First-principles data

When trigonal Mg₂AsI (P3m1) is calculated with LDA, the effective mass of electrons is 0.13 m₀.

When tetragonal SnSi₂Ge₃ (I4̄m2) (-1.5% biaxial strain in the (001) plane) is calculated with PET-OMat-S (machine-learned potential) (remark: without LO-TO splitting), the highest Γ-point phonon frequency is 379 cm⁻¹.

When monoclinic ordered GeS₀.₂₅Se₀.₇₅ (Pm) (-2.4% biaxial strain in the (001) plane) is calculated with GLLB-SC (remark: doubtful), the directional harmonic mean hole mass ⟨1/mh*⟩⁻¹ is 0.319 m₀.

We ran LDA on Ta2NbW3 (Cmmm) (remark: doubtful: it includes the strain energy of another functional's geometry) and found that its formation energy per atom is -0.05 eV per atom.

We ran PBEsol on SnGe5Si2 (P3m1) (P3m1 order with 10% unlike pairs) and found that its mean atomic volume is 23.5 Å³/atom.

We ran PBE on orthorhombic FePtPdNi (Pmmm) (remark: doubtful: it includes the strain energy of another functional's geometry) and found that its formation energy per atom is -0.12 eV per atom.

When hexagonal AlBNAs (P6̄m2) is calculated with PBE+D3(BJ), the Voigt–Reuss–Hill shear modulus is 46.05 GPa, the Hill-averaged Young's modulus is 116.0 GPa, the c11 is 400.5 GPa, the c12 is 144.2 GPa and the c13 is 5.24 GPa.

We ran PBEsol on Ge3Si (P3m1) (+1.5% biaxial strain in the (0001) plane, other dimensions held) and found that its calculated bandgap is 0.00 eV.

When α-tin (Fd3̄m) (at 6 GPa) is calculated with RPBE, the mean atomic volume is 33.3 Å³/atom. As measured, Sn (Fd-3m) at ambient pressure has a volume of 34.19 Å³/atom (diffraction).

We ran LDA on tetragonal magnesium metatitanate (MgTiO₃) (P4mm) (remark: doubtful) and found that its effective mass of electrons is 0.87 m₀.

We ran PBE+D3(BJ) on hexagonal SbNbBi₂I₂ (P6̄m2) and found that its volumetric mass density is 8.633 g/cc, its average nearest-neighbor distance ⟨dNN⟩ is 3.068 Å, its unit-cell parameter a is 3.621 Å, its lattice parameter c is 15.02 Å and its mean Nb-site bond distance (CN = 6) is 2.969 Å.

We ran mBJ on monoclinic SnSi₂O₆ (C2) (remark: doubtful) and found that its directional harmonic mean hole mass ⟨1/mh*⟩⁻¹ is 3.550 m₀.

When monoclinic CaMgZnN₂ (P2/c) is calculated with MACE-MPA-0 (machine-learned potential), the B0 is 111 GPa.

When PdCoGe2 (Pmn21) is calculated with LDA, the average DOS within approximately ±0.2 eV of the Fermi level is 0.386 states/eV per atom.

When layered LCO (R3̄m) (+4.5% uniaxial strain along [0001]) is calculated with r²SCANh, the calculated direct gap Eg,dir is 3.312 eV.

We ran PBEsol on cubic ReO3 (Pm-3m) (started as Im-3) and found that its calculated bandgap is 0.00 eV. Experiment gives it a band gap of 0 eV (a metal, no gap).